Simulation summary

## Li₂In₂SiS₆ (space group Cc, no. 9), on the r2SCAN structure
G0W0@PBE results
calculated lowest direct bandgap: 3.62 eV
lab value: band gap = 3.61 eV (powder)

## Ba₃Sr₂Ti₅O₁₅ (barium strontium titanium oxide) (space group C2/m, no. 12)
r²SCAN results
calculated lowest direct bandgap: 2.31 eV
lab value: Ba0.6Sr0.4TiO3 (alloy, Pm-3m): smallest direct gap = 3.55 eV (film, optical transmission)

## Fe₂BP₃O₁₂ (space group P6₃/m, no. 176), on the r2SCAN+U structure
mBJ results
calculated lowest direct bandgap: 3.29 eV

## 1T-zirconium diselenide, on the r2SCAN+rVV10 structure
G0W0@HSE06 results
calculated lowest direct bandgap: 2.23 eV
lab value: smallest direct gap = 1.61 eV

## RbSn2Br5 (space group I4/mcm)
HSE06 results
calculated lowest direct bandgap: 3.33 eV
lab value: optical gap = 3.08 eV (powder, 295 K, diffuse reflectance)

## demicheleite-(Cl) (bismuth sulfide chloride), on the r2SCAN+rVV10 structure
QSGW with the vertex results
calculated lowest direct bandgap: 3.05 eV
lab value: band gap = 1.89 eV (experimental value quoted from Springer Materials)

## Ba₂SmInTe₅ (barium samarium indium telluride) (space group Cmc2₁, no. 36), on the r2SCAN+rVV10 structure
LAK results
remark: 4f levels left out
calculated lowest direct bandgap: 1.24 eV

## Tl3CuNb2Se12 (space group P21/c)
BLYP results
remark: it relaxed far from the starting structure
calculated lowest direct bandgap: 1.15 eV

## Ag2In2GeSe6 (space group Cc), on the r2SCAN+rVV10 structure
evGW0 results
calculated lowest direct bandgap: 1.62 eV
lab value: band gap = 1.62 eV (100 K, optical absorption edge)

## Tl₂O (thallous oxide) (space group R3̄m, no. 166)
r²SCANh results
calculated lowest direct bandgap: 1.40 eV

## KBiSe₂ (potassium bismuth selenide) (space group R3̄m, no. 166)
r²SCAN results
calculated lowest direct bandgap: 1.81 eV
lab value: KBiSe2 (alloy, Fm-3m): band gap = 0.84 eV (diffuse reflectance)

## alpha-strontium orthophosphate
HSE06 results
calculated lowest direct bandgap: 7.57 eV

## Li(H₂SeO₃)(HSeO₃) (lithium trihydrogen selenite) (space group Pc, no. 7), on the r2SCAN structure
G0W0@r²SCAN, plus r²SCAN's shift by spin-orbit coupling results
calculated lowest direct bandgap: 7.34 eV
lab value: optical gap = 4.9 eV (single crystal, 293 K, optical absorption edge)

## β-NaFeO2-type lithium selenogallate
HSEsol results
calculated lowest direct bandgap: 3.22 eV
lab value: band gap = 3.34 eV (single crystal, 298 K)

## rock-salt CsF (space group Fm-3m), on the r2SCAN structure
G0W0@r²SCAN, plus r²SCAN's shift by spin-orbit coupling results
calculated lowest direct bandgap: 9.42 eV

## CaAlSiN₃ (CASN) (space group Cc, no. 9)
rev-vdW-DF2 results
calculated lowest direct bandgap: 3.37 eV
lab value: CaAlSiN3 (alloy, Cmc21): band gap = 5.0 eV